First-principles data

When ordered Cs0.25Na0.75 in P4/mmm is calculated with PBE+D3(BJ), the volume is 50.4 Å³ per atom.

We ran PBE on a free-standing 2D crystal of WNbS4 (remark: doubtful: it includes the strain energy of another functional's geometry) and found that its formation enthalpy is -0.93 eV atom⁻¹.

We ran r2SCAN on Zn5SeTe4 in R3m and found that its hole eff. mass (directional harmonic avg.) is 0.247 m_e.

When a (1 0 0) slab of W2Ti in Fmmm (film thickness 6.3 Å) is calculated with PBEsol, the mean density of states in a window of roughly ±0.2 eV centred on E_F is 1.307 states/eV per atom.

We ran PBEsol on a (0 0 1) slab of CdO in P42/mnm (film thickness 7.2 Å) and found that its valence band maximum below the vacuum level is 5.91 eV.

When wurtzite CdTe is calculated with HSE06@PBE, the computed energy gap is 1.50 eV. In experiments on CdTe (P63mc), the band gap is 1.47 eV (film, UV-Vis absorption).

When V_N^{×} (site 2 of 2) in beta-Ge3N4 in P63/m (28 atoms/cell) is calculated with PBE (remark: doubtful: the moment doesn't fit the electron count, so bands are partly filled on this k-mesh), the total spin magnetic moment of the cell is 0.519 Bohr magnetons and the largest local magnetic moment (spin contribution) is 0.065 Bohr magnetons.

We ran LDA on CdPb3O4 in P4mm and found that its conduction-band effective mass is 0.49 m_e.

When InSbSeTe2 in R3m is calculated with PET-MAD-S 1.6+D3(BJ) (machine-learned potential), the Hill-averaged shear modulus G_H is 6.21 GPa, the aggregate Young's modulus Y (VRH) is 17.47 GPa, the elastic stiffness c11 is 59.70 GPa, the elastic stiffness c12 is 38.25 GPa, the elastic stiffness c13 is 17.06 GPa and the elastic stiffness c33 is 35.41 GPa.

When V_O^{×} (site 1 of 3) in Sn3PbO8 in Cmmm (24 atoms/cell) is calculated with HSEsol, the computed max. energy gap near E_F is 1.602 eV and the computed energy gap between occupied and unoccupied states is 1.602 eV.

When Ti3Hf2C2N3 in Cm is calculated with PBEsol, the formation enthalpy is -1.58 eV atom⁻¹.

We ran PBE on Zn substituting for Al (site 2 of 3) in Ga3Al3As5Sb in P3m1 (1 in 12) and found that its a is 4.094 Å, its c lattice constant is 20.39 Å, its average bond length at the dopant site (4 nearest neighbors) is 2.485 Å and its volume change per atom is -0.425 %.

When V_W^{×} in AlWNbC in P63mc (32 atoms per supercell, pure elements as reference) is calculated with r2SCAN, the formation energy E_f is 1.36 eV.

When Zn_Al (next to 2 P and 2 Sb) in Al3PSb2 in Cm (substitution level 1/15) is calculated with PBEsol (remark: doubtful), the substitution energy E_sub is 0.65 eV.

We ran MACE-MPA-0 (machine-learned potential) on a (0 1 0) slab of C54 TiSi2 (film thickness 4.1 Å) and found that its γ_surf is 1.99 J m-2.

When Sn5SiGe6 in P31m is calculated with r2SCAN, the formation enthalpy is 0.05 eV atom⁻¹.